First-principles data

[PET-OMat-S (machine-learned potential)] Cr1 Mn1 Te2 [P4/mmm, tetragonal]: shear modulus (VRH average) = 26.86 GPa, VRH Young's modulus = 68.63 GPa, C11 = 82.23 GPa, C12 = 47.61 GPa, C13 = 20.88 GPa, C33 = 119.9 GPa
[PET-OMAD-S+D3(BJ) (machine-learned potential)] InSb (indium antimonide): shear modulus (VRH average) = 20.67 GPa, VRH Young's modulus = 52.32 GPa, C11 = 55.21 GPa, C12 = 28.22 GPa, C44 = 27.50 GPa, Voigt-Reuss-Hill Poisson ratio ν_VRH = 0.266; vs experiment: shear modulus 22.1 GPa (isotropic average of measured elastic constants), Young's modulus 61.9 GPa (zincblende, isotropic polycrystal average), C11 65.9 GPa (zincblende), C12 36.7 GPa (single crystal, 298 K, adiabatic), C44 30.2 GPa (ZnS type, single crystal, adiabatic), Poisson's ratio 0.298 (isotropic average of measured elastic constants)